Simulation summary

Within PBE+D3(BJ), Sb2S3 (Pnma) is found to have a density of 4.819 g/cm³, a mean distance to the nearest neighbour of 2.544 Å, a lattice constant a of 11.16 Å, a lattice constant b of 3.841 Å, a lattice constant c of 10.92 Å and a mean distance from the S site to its first shell of neighbours of 2.754 Å. Measurements on it find a density of 4.6 g/cm³ (293 K) and a = 11.282, b = 3.83, c = 11.225 Å (diffraction, on the paper's own axes).
Within PBE+D3(BJ), rhombohedral GaSbSe2Te (R3m, #160) is found to have a density of 6.256 g/cm³, a mean distance to the nearest neighbour of 2.736 Å, a lattice constant a of 3.977 Å, a lattice constant c of 27.73 Å and a mean distance from the Ga site to its 6 nearest neighbours of 2.766 Å.
trigonal Cr2Nb4C3 (P-3m1, #164) was studied in DFT-PBE, where its density equals 7.378 g/cm³, its mean distance to the nearest neighbour equals 2.103 Å, its lattice constant a equals 3.062 Å, its lattice constant c equals 14.18 Å and its mean distance from the Cr site to its 3 nearest neighbours equals 2.011 Å.
Within DFT-PBE, rhombohedral NiMo3 (R-3m, #166) is found to have a density of 9.775 g/cm³, a mean distance to the nearest neighbour of 2.673 Å, a lattice constant a of 4.366 Å, a lattice constant c of 10.70 Å and a mean distance from the Ni site to its 8 nearest neighbours of 2.674 Å.
Within DFT-PBEsol, Ti6IrAu (Pm-3) (-1.5% uniaxial strain along [001]) is found to have a density of 9.040 g/cm³, a mean distance to the nearest neighbour of 2.534 Å, a shortest distance from Ti to its first shell of neighbours of 2.422 Å, a longest distance from Ti to its first shell of neighbours of 3.068 Å and a mean transverse strain of 0.501 %.
Within DFT-PBEsol, Sn2GePb (Pmm2) is found to have a density of 6.506 g/cm³, a mean distance to the nearest neighbour of 2.736 Å, a lattice constant a of 4.504 Å, a lattice constant b of 4.546 Å, a lattice constant c of 6.447 Å and a mean distance from the Pb site to its 4 nearest neighbours of 2.806 Å.
Within DFT-PBEsol, rock-salt magnesium monoxide is found to have a density of 3.575 g/cm³, a mean distance to the nearest neighbour of 2.107 Å, a lattice constant a of 4.215 Å and a mean distance from the Mg site to its 6 nearest neighbours of 2.107 Å. Experiment gives MgO (Fm-3m) a density of 3.58 g/cm³ (periclase, 298 K) and a = 4.211 Å (rock salt).
Within DFT-r2SCAN, Cu2Al2HfSnO8 (Imm2) is found to have a density of 6.517 g/cm³, a mean distance to the nearest neighbour of 1.956 Å, a lattice constant a of 5.850 Å, a lattice constant b of 5.880 Å and a mean distance from the Al site to its 6 nearest neighbours of 1.943 Å.
body-centered cubic columbium was studied in DFT-PBEsol, where its density equals 8.834 g/cm³, its mean distance to the nearest neighbour equals 2.831 Å, its lattice constant a equals 3.269 Å and its mean distance from the Nb site to its 8 nearest neighbours equals 2.831 Å. In experiments on it, the density is 8.57 g/cm³ (bc cubic, 293 K) and a = 3.301 Å (bcc, 298 K).
cubic HfSiO4 (hafnium(IV) silicate) (F-43m, #216) was studied in DFT-PBE, where its density equals 3.207 g/cm³, its mean distance to the nearest neighbour equals 1.684 Å, its lattice constant a equals 8.244 Å and its mean distance from the Hf site to its 4 nearest neighbours equals 1.937 Å. Experimentally, HfSiO4 (hafnon, I41/amd) has a density of 6.97 g/cm³ (calculated from X-ray cell, synthetic).
tetragonal CaGe2 (calcium digermanide) (I4/mmm, #139) was studied in DFT-PBE, where its density equals 4.586 g/cm³, its mean distance to the nearest neighbour equals 2.866 Å, its lattice constant a equals 3.585 Å, its lattice constant c equals 10.44 Å and its shortest distance from Ca to another atom equals 3.125 Å.
Within DFT-PBE, rhombohedral HfWMoC2 (R3m, #160) is found to have a density of 12.56 g/cm³, a mean distance to the nearest neighbour of 2.160 Å, a lattice constant a of 3.162 Å, a lattice constant c of 22.10 Å and a mean distance from the Hf site to its 3 nearest neighbours of 2.237 Å.
Within DFT-PBEsol, tetragonal ScNbO4 (scandium orthoniobate) (P-4m2, #115) is found to have a density of 5.360 g/cm³, a mean distance to the nearest neighbour of 2.006 Å, a lattice constant a of 3.482 Å, a lattice constant c of 5.159 Å and a mean distance from the Sc site to its 8 nearest neighbours of 2.225 Å.
Within DFT-PBE, monoclinic Sc2YAl3N6 (C2/m, #12) is found to have a density of 4.320 g/cm³, a mean distance to the nearest neighbour of 2.070 Å, a lattice constant a of 9.985 Å, a lattice constant b of 4.451 Å, a lattice constant c of 6.298 Å and a β of the conventional cell of 109.2 °.
LaGaO3 (I4/mcm) was studied in DFT-PBEsol, where its density equals 7.318 g/cm³, its mean distance to the nearest neighbour equals 2.067 Å, its lattice constant a equals 5.451 Å, its lattice constant c equals 7.837 Å and its shortest distance from Ga to another atom equals 1.959 Å. Experiment gives LaGaO3 (perovskite, Pnma) a density of 7.208 g/cm³ (from unit-cell volume).
trigonal Sb2GaP2As (P3m1, #156) was studied in DFT-PBE, where its density equals 4.070 g/cm³, its mean distance to the nearest neighbour equals 2.536 Å, its lattice constant a equals 3.864 Å, its lattice constant c equals 14.21 Å and its mean distance from the Sb site to its 4 nearest neighbours equals 2.937 Å.
Within PBE+D3(BJ), hexagonal GeC7 (P-6m2, #187) is found to have a density of 2.991 g/cm³, a mean distance to the nearest neighbour of 1.573 Å, a lattice constant a of 2.724 Å, a lattice constant c of 13.54 Å and a mean distance from the Ge site to its 3 nearest neighbours of 1.573 Å.
tetragonal Tl2LiBiCl6 (P4/mmm, #123) was studied in DFT-PBEsol, where its density equals 4.824 g/cm³, its mean distance to the nearest neighbour equals 2.723 Å, its lattice constant a equals 5.254 Å, its lattice constant c equals 10.44 Å and its mean distance from the Tl site to its 17 nearest neighbours equals 3.843 Å.
hexagonal FeIn2TiO6 (P-6m2, #187) was studied in DFT (LDA), where its density equals 6.354 g/cm³, its mean distance to the nearest neighbour equals 1.961 Å, its lattice constant a equals 3.296 Å, its lattice constant c equals 11.93 Å and its mean distance from the Fe site to its 5 nearest neighbours equals 1.909 Å.
Within PBE+D3(BJ), rhombohedral Ga2TeSe (R3m, #160) (remark: doubtful) is found to have a density of 5.287 g/cm³.
orthorhombic TaWO4 (Cmmm, #65) was studied in DFT-PBEsol, where its density equals 10.45 g/cm³, its mean distance to the nearest neighbour equals 1.993 Å, its lattice constant a equals 7.008 Å, its lattice constant b equals 7.044 Å, its lattice constant c equals 2.762 Å and its mean distance from the W site to its 6 nearest neighbours equals 2.020 Å.
antiperovskite Ca3NBi (Pm-3m, #221) was studied in DFT-r2SCAN, where its density equals 4.860 g/cm³, its mean distance to the nearest neighbour equals 2.650 Å, its lattice constant a equals 4.895 Å and its mean distance from the Ca site to its 2 nearest neighbours equals 2.447 Å. In experiments on it, a = 4.888 Å (cubic Pm3m anti-perovskite, 305 K).
monoclinic Pt4B3 (C2/c, #15) was studied in DFT (LDA), where its density equals 16.75 g/cm³, its lattice constant a equals 6.835 Å, its lattice constant b equals 5.324 Å, its lattice constant c equals 8.979 Å, its β of the conventional cell equals 99.46 ° and its mean distance from the Pt site to its 5 nearest neighbours equals 2.273 Å.
Within DFT-PBE, antifluorite Mg2Sn (Fm-3m) is found to have a density of 3.518 g/cm³, a mean distance to the nearest neighbour of 2.949 Å, a lattice constant a of 6.810 Å and a mean distance from the Sn site to its 8 nearest neighbours of 2.949 Å. As measured, it has a density of 3.5 g/cm³ (cubic) and a = 6.75 Å (antifluorite).